According to PBEsol, triclinic Ba₂B₁₀O₁₇ [P-1, No. 2] (remark: it relaxed far from the starting structure) has a lattice parameter a of 6.730 Å, a b of 9.935 Å, a unit cell dimension c of 10.158 Å, a unit-cell parameter α of 75.57 degrees, a β of 82.56 degrees and an angle between the a and b axes of 72.64 degrees.
Measurements on CsAuBr3 (I4/mmm) find a = 7.787 Å (tetragonal distorted perovskite, single crystal, 298 K, single-crystal X-ray diffraction). According to BEEF-vdW, tetragonal CsAuBr₃ perovskite has a lattice parameter a of 8.080 Å and a unit cell dimension c of 11.892 Å.
Measurements on CeCo3B2 (P6/mmm) find a = 5.057 Å (298 K). According to PBE0, hexagonal CeCo₃B₂ [P6/mmm, No. 191] has a lattice parameter a of 5.232 Å and a unit cell dimension c of 2.934 Å.
When V3Ga (Pm-3n) is measured, a = 4.82 Å (powder). According to BLYP, A15 V₃Ga [Pm-3n, No. 223] has a lattice parameter a of 4.838 Å.
Measurements on Fe4O5 (Cmcm) find a = 2.892, b = 9.798, c = 12.583 Å (Fe4O5-I, CaFe3O5-type orthorhombic, single crystal, 293 K, single-crystal XRD, on the paper's own axes). According to r²SCANh, orthorhombic Fe₄O₅ [Cmcm, No. 63] has a lattice parameter a of 2.847 Å, a b of 9.824 Å and a unit cell dimension c of 12.553 Å.
In the lab, TlHgCl3 (Pnma) shows a = 9.16, b = 4.355, c = 14.04 Å (powder X-ray diffraction, on the paper's own axes). According to PBEsol, orthorhombic TlHgCl₃ [Pnma, No. 62] has a lattice parameter a of 9.146 Å, a b of 4.302 Å and a unit cell dimension c of 13.870 Å.
In the lab, LaTe3 (Cmcm) shows a = 4.404, c = 4.421 Å (single crystal, synchrotron X-ray diffraction, on the paper's own axes). At the revPBE level, orthorhombic LaTe₃ [Cmcm, No. 63] (remark: it relaxed far from the starting structure) shows a lattice parameter a of 4.467 Å, a b of 32.964 Å and a unit cell dimension c of 4.460 Å.
In the lab, La3CuO2S3 (Pnma) shows a = 14.032, b = 3.934, c = 12.521 Å (diffraction, on the paper's own axes). At the vdW-DF3-opt2 level, La3CuO2S3 [Pnma] shows a lattice parameter a of 13.976 Å, a b of 3.916 Å and a unit cell dimension c of 12.446 Å.
In experiments on Ti3GeC2 (P63/mmc), a = 3.09, c = 17.764 Å (powder X-ray diffraction). At the r²SCAN0 level, 312 MAX phase Ti₃GeC₂ shows a lattice parameter a of 3.067 Å and a unit cell dimension c of 17.713 Å.
Experimentally, YNiSi3 (Cmmm) has a = 3.93, b = 21.021, c = 3.96 Å (single crystal, single-crystal X-ray diffraction, on the paper's own axes). According to PBE+D3, orthorhombic YNiSi₃ [Cmmm, No. 65] has a lattice parameter a of 3.890 Å, a b of 20.874 Å and a unit cell dimension c of 3.907 Å.
According to HSE06, monoclinic AsSeI [P2₁/c, No. 14] has a lattice parameter a of 9.694 Å, a b of 4.322 Å, a unit cell dimension c of 13.894 Å and a β of 134.75 degrees.
Experimentally, CdSiO3 (P21/c) has a = 6.946, b = 7.256, c = 15.07 Å (on the paper's own axes). At the optB88-vdW level, parawollastonite-type CdSiO₃ shows a lattice parameter a of 7.011 Å, a b of 7.329 Å, a unit cell dimension c of 15.176 Å and a β of 94.69 degrees.